| compound | symmetry | measured | theory | remark | result |
|---|---|---|---|---|---|
| skutterudite RhSb₃ | - | volume = 24.59 Å³/atom (diffraction) | PBEsol, at 300 K with vibrations | - | PBEsol volume at room temperature including vibrational effects 24.89 Å3/atom |
| trigonal Ba₂MgMoN₄ | P3₁21, trigonal | - | an independent-particle absorption spectrum (r2SCAN, shifted to HSE06's gap) | - | double refraction for 589 nm light 0.048; RI at 589 nm 2.45; calculated absorption onset relative to the band gap 0.30 eV |
| orthorhombic Br₂KLi | Cmc2₁, orthorhombic | - | r2SCAN meta-GGA | - | net spin moment 0.00 Bohr magnetons per atom |
| tetragonal FeIr₃ | P4/mmm, tetragonal | - | r2SCAN meta-GGA | - | spin polarization P of the electric current (P < 0 for minority spin) 0.0 %; minimum plasma frequency over all directions 4.50 eV; max. eigenvalue of the ωp tensor 5.84 eV; product of bulk resistivity and electron mean free path 8.3 10⁻¹⁶ Ω m²; (ρλ)_min (best transport axis) 7.4 10⁻¹⁶ Ω m²; (ρλ)_max (worst axis) 11.1 10⁻¹⁶ Ω m² |
| monoclinic B₂C₃Th₃ | P2/m, monoclinic | - | r2SCAN+rVV10 | - | volume 16.0 Å3/atom |
| orthorhombic BCuPt₂ | Cmcm, orthorhombic | - | r2SCAN meta-GGA | - | ρ 15.48 g/cc; energy relative to the most stable decomposition products -12 meV atom⁻¹; D(EF) 0.25 per eV per atom |
| trigonal Cl₆Kr₂NaPa | P3̄m1, trigonal | - | r2SCAN+rVV10 | - | ρ 3.19 g/cc; energy relative to the most stable decomposition products 41 meV atom⁻¹; cohesive energy (E_coh) 3.32 eV atom⁻¹ |
| SmSiBO5 | P31 | - | HSE06 hybrid DFT | 4f levels left out | calculated band gap 7.21 eV |